Calculated properties

1. cubic Heusler Mn3Ga, uniaxial [110] strain of +4.5%: MACE-MPA-0 (machine-learned potential) E(ε) − E(0) 12.39 meV/atom, uniaxial stress σ (positive in tension) 7.554 GPa
2. HgS (mercury(II) sulfide) (space group #194): LDA (VWN) electronic density of states near the Fermi level (within about 0.2 eV) 0.248 states/eV per atom, ⟨vF⟩ 4.370 10⁵ m/s
3. B2 LaAg: r²SCAN (remark: without LO-TO splitting) top zone-centre optical mode 96 cm^-1
4. AgCu2Sn (space group #166): r²SCAN lattice parameter along the a axis 4.475 Å, cell length c 21.88 Å, theoretical density 9.286 g/cc, average nearest-neighbor distance ⟨dNN⟩ 2.669 Å, shortest Sn–X distance (X in the first shell) 2.647 Å, longest Sn–X distance (X = first-shell neighbor) 3.288 Å
5. NbMo (space group #35), (001)-plane biaxial strain: -1%: r²SCAN mean atomic volume 16.5 Å3/atom
6. MoO2Br2 (molybdenum dioxydibromide) (space group #9), +1.5% [001]/[010] shear strain: LDA effective mass of electrons 0.59 m_0
7. SrCd2F6 (space group P-3m1), on the lattice of SrCa2F6: GGA-PBEsol computed smallest valence-to-conduction band gap at the same k-point 3.983 eV
8. ThAl2 (space group P6/mmm), +2.4% uniaxial strain along [0001]: GGA-PBEsol (remark: without LO-TO splitting) top zone-centre optical mode 404 cm^-1
9. wurtzite mercury(II) telluride, using the CdTe cell parameters: B3LYP (remark: doubtful: the k-mesh, or the interpolation on it, may be too coarse) computed smallest valence-to-conduction band gap at the same k-point 0.494 eV; vs observed: unstrained HgTe (zincblende, F-43m): band gap = 0.0 eV (298 K, zero-gap, direct)
10. TiBiAl2O6 (space group #123): GGA-PBE magnetization M 0.10 μ_B/atom
11. CuIn4 (space group #12), under 3 GPa pressure: GGA-PBE electronic density of states near the Fermi level (within about 0.2 eV) 0.442 states/eV per atom
12. ilmenite-type zinc tin trioxide: GGA-PBEsol formation energy -1.59 eV/atom
13. ordered Mg0.75Zn0.25O (space group #221), +0.75% [001]/[110] shear strain: r²SCAN (remark: doubtful) mh* (harmonic average over directions) 0.943 m_0
14. Pb2ZrSnO6 (space group Pmm2): r²SCAN effective mass of electrons 0.35 m_0
15. B2 CoFe, under 10 GPa pressure: GGA-PBEsol mean atomic volume 10.7 Å3/atom; vs observed: CoFe (Pm-3m) at ambient pressure: volume = 11.66 Å³/atom (diffraction)
16. Mo3ReS8 (space group #187), under 1.5 GPa pressure: rev-vdW-DF2 electronic density of states near the Fermi level (within about 0.4 eV) 0.252 states/eV per atom